Simulation summary

PBE gives a substitutional Ga impurity at the Au site (site 1 of 3) in Au₂CuSn₃ in P3̄1m (dopant: Ga, 12.5%) a D(E) averaged from about 0.4 eV below to about 0.4 eV above E_F of 0.389 states/eV per atom.
BLYP predicts that the (110) surface of δ-TiH2 in Fm-3m (6.2 Å film) (remark: doubtful: it includes the strain energy of another functional's geometry) has an E_surf of 1.3 J/m^2.
PBEsol gives a substitutional Pb impurity at the Sc site in O3-NaScO₂ in R3̄m (substitution level 1/7) a cell spin magnetic moment of 0.996 μB and a largest local magnetic moment (spin contribution) of 0.220 μB.
PBEsol gives Fe substituting for Ga (site 2 of 2) in Ga3AlAs4 in P-4m2 (under +1% of biaxial strain in the (001) plane, 1 in 12) a lattice parameter a of 4.066 Å, a lattice parameter c of 11.12 Å, an average bond length at the dopant site (4 nearest neighbors) of 2.369 Å and a lattice volume change on a per-atom basis of -0.245 %.
LDA predicts that Ga₆N₅As in P3m1 (remark: doubtful: it includes the strain energy of another functional's geometry) has a formation energy of -0.5 eV atom⁻¹.
LDA gives the (110) facet of NbP in I4₁md (3.5 Å thin film) (remark: doubtful: it includes the strain energy of another functional's geometry) an E_surf of 2.5 J/m^2.
MEAM (force field) predicts that the (001) facet of CoCu₂ in I4/mmm (22.0 Å thin film) has an E_surf of 1.4 J/m^2.
PBE predicts that the (100) facet of ordered Si₀.₅Ge₀.₅O₂ in Cmmm (6.1 Å thin film) has an E_vac − E_VBM of 8.2 eV.
PBE predicts that AlAg3 in Pm-3m has a Debye temperature Θ_D from the average sound velocity of 236.7 K.
PBE gives the (001) facet of W₂MoSi₆ in C222 (13.2 Å thin film) (remark: doubtful: it includes the strain energy of another functional's geometry) an E_surf of 2.0 J/m^2.
rev-vdW-DF2 predicts that a sheet of NbSeTe in P6₃mc (thickness of 2 layers) has a D(E) averaged from about 0.2 eV below to about 0.2 eV above E_F of 1.029 states/eV per atom.
PET-OMat-S (machine-learned potential) predicts that vacancy-ordered double perovskite Cs₂SnCl₆ has an atomic volume of 35 Å3/atom. When Cs2SnCl6 (Fm-3m) is measured, the volume is 30.78 Å³/atom (diffraction).
r2SCAN predicts that the (0001) surface of C40 VSi2 in P6422 (8.5 Å film) has an electron work function of 4.1 eV. Experiment gives VSi2 (P6222) a work function of 3.2 eV (298 K).
PBEsol gives a neutral Ge vacancy defect (site 5 of 5) in Sn₃Ge₅Si₄ in P3m1 (36-atom supercell, referenced to the pure elements) a formation energy of 0.6 eV.
PBEsol gives a neutral Zn vacancy defect (site 2 of 3) in Cd₂Zn₃S₃Te₂ in R3m (30-atom supercell, referenced to the pure elements) a formation energy of 3.0 eV.
LDA predicts that the (11-20) surface of Ga2Al2PAs3 in R3m (3.9 Å film) has an average nearest-neighbor distance ⟨d_NN⟩ of 2.337 Å, an extent of the slab's atomic coordinates along the surface normal of 2.514 Å and a minimum distance between any two atoms of 2.267 Å.